Simulation summary

lithium thiophosphate in I-42m (-1% uniaxial strain along [110]) was studied in RPBE+D3, where its cell volume per atom equals 19 Å3/atom.

Within GGA-PBEsol, Zn2STe in P3m1 (-2.25% biaxial strain in the (11-20) plane) is found to have a strain perpendicular to the (11-20) plane of 2.070 %.

B4NPAs2 in Pmm2 was studied in GFN1-xTB (tight binding) (remark: without LO-TO splitting), where its highest optical phonon frequency at Γ equals 1114 cm⁻¹.

ZrTi2V2N5 in Immm was studied in SevenNet-l3i5 (machine-learned potential), where its cell volume per atom equals 10 Å3/atom.

Within optB88-vdW, Ta2CrCN2 in P-6m2 (on the lattice of Ta2WCN2) (remark: doubtful) is found to have an average DOS within approximately ±0.2 eV of the Fermi level of 0.496 states/eV per atom.

KSrCO3F in P-6m2 was studied in B3LYP, where its theoretical lowest direct bandgap equals 6.062 eV. Experiment gives it an optical gap of 6.36 eV (single crystal, UV transmission cut-off wavelength).

Within GGA-PBE, CsRbI8 in Pc (+2% biaxial strain in the (001) plane) is found to have an a-axis length of 10.94 angstrom, a b of 9.317 angstrom, a unit cell dimension c of 11.31 angstrom, a calculated density of 3.832 g/cm^3, an average nearest-neighbour interatomic distance of 3.105 angstrom and a min. I–1NN distance of 2.835 angstrom.

PdNiGeSi in Pmm2 (at 3 GPa) was studied in optB86b-vdW, where its cell volume per atom equals 14 Å3/atom.

Within GGA-PBEsol, cubic perovskite RbZnF3 in Pm-3m (+2.25% shear strain between [110] and [001]) is found to have an ε(0) of 8.

Within GFN1-xTB (tight binding), Ga4P2AsSb in Amm2 (remark: without LO-TO splitting) is found to have a highest optical phonon frequency at Γ of 299 cm⁻¹.

Within GGA-PBE, RbS4I in F-43m is found to have a formation enthalpy of 0.4 eV/atom.

Within DFT-LDA, Bi2S3 in R-3m is found to have a theoretical electronic band gap of 0.6 eV. As measured, Bi2S3 (orthorhombic, Pnma) has a band gap of 1.3 eV.

Within GGA-PBEsol, a 2D sheet of GeBi2Te4 (+0.5% biaxial strain in its plane) (remark: doubtful) is found to have a VBM depth below vacuum of 4.7 eV.

HfZr2MoO8 in Pmm2 was studied in PET-OMat-S (machine-learned potential), where its cell volume per atom equals 11 Å3/atom.

Within PET-OMat-S (machine-learned potential), B20 manganese monosilicide (+0.8% uniaxial strain along [111]) is found to have a cell volume per atom of 12 Å3/atom. Experimentally, unstrained MnSi (P213) has a volume of 11.82 Å³/atom (diffraction).

A 2D sheet of WMoS4 (+2% uniaxial strain in its plane, at right angles to a shortest lattice vector) was studied in GGA-PBEsol, where its electron affinity χ equals 4.2 eV.

Within DFT-LDA, alpha-titanium is found to have an average DOS within approximately ±0.2 eV of the Fermi level of 1.146 states/eV per atom, a mean Fermi speed of 2.667 10⁵ m/s and a total energy with respect to the face-centered cubic phase of -52.87 meV/atom.

Within DFT-LDA, GaBAs2 in P-6m2 (on the lattice of GaBP2) is found to have a theoretical electronic band gap of 0.2 eV.

GeSi9 in R3m was studied in GGA-PBE, where its formation enthalpy equals 0.0 eV/atom.

AgZnF3 in Pnma was studied in r2SCAN meta-GGA, where its calculated density equals 6.147 g/cm^3, its average nearest-neighbour interatomic distance equals 2.107 angstrom, its a-axis length equals 5.620 angstrom, its unit cell dimension c equals 5.594 angstrom and its average of the 8 shortest interatomic distances from the Ag site equals 2.603 angstrom.

Within RPBE, TiMo3N4 in P2/m (on the lattice of HfMo3N4) is found to have an average DOS within approximately ±0.2 eV of the Fermi level of 0.487 states/eV per atom.

Cd2TeS in P4/mmm was studied in GGA-PBE, where its cell volume per atom equals 25 Å3/atom.

3C-silicon carbide was studied in GGA-PBEsol, where its bulk modulus B_0 equals 223 GPa. Experiment gives it a bulk modulus of 224 GPa (β (cubic)).

Cs4BaBr6 in R-3c (+2.4% uniaxial strain along [11-20]) was studied in GGA-PBEsol, where its cell volume per atom equals 42 Å3/atom.

InGa4PSb4 in R3m (+2% biaxial strain in the (10-10) plane) was studied in GGA-PBEsol, where its average DOS within approximately ±0.2 eV of the Fermi level equals 0.079 states/eV per atom, its energy relative to the unstrained structure equals 6.704 meV/atom and its avg. in-plane stress (+ = tension) equals 1.904 GPa.

Within GGA-PBEsol, AgPd2FeO4 in C2/m (-3% biaxial strain in the (001) plane) (remark: doubtful) is found to have an energy relative to the unstrained structure of 20.87 meV/atom.

B2NP in P-4m2 was studied in HSE06 hybrid DFT, where its theoretical electronic band gap equals 1.3 eV.

Within GGA-PBE, CsCl-type thallium bromide in Pm-3m is found to have a cell volume per atom of 33 Å3/atom. In experiments on it, the volume is 31.52 Å³/atom (diffraction).

Within GGA-PBEsol, M'-type lutetium tantalate (+2% biaxial strain in the (001) plane) (remark: doubtful) is found to have a hole conductivity effective mass (directional harmonic mean) of 1.904 mₑ.

Rb4Co7Ge2 in R-3m was studied in GGA-PBE, where its magnetization M equals 0.9 μB/atom.

Within r2SCAN meta-GGA, In2BSb3 in Imm2 is found to have a cell volume per atom of 29 Å3/atom.

HgIn in R-3m (-2.25% biaxial strain in the (0001) plane) was studied in rSCAN, where its average DOS within approximately ±0.2 eV of the Fermi level equals 0.432 states/eV per atom and its mean Fermi speed equals 12.55 10⁵ m/s.